Simulation summary

HSE06 run on tetragonal silicon ditelluride (SiTe2) (#122) finished: computed smallest direct gap = 2.255 eV
vdW-DF3-opt1 run on orthorhombic nitrogen (N) (#71), pressure: 3 GPa finished: computed smallest direct gap = 6.906 eV; vs lab value: N2 (Pa-3): optical gap = 8.5 eV (film, 6 K, VUV absorption)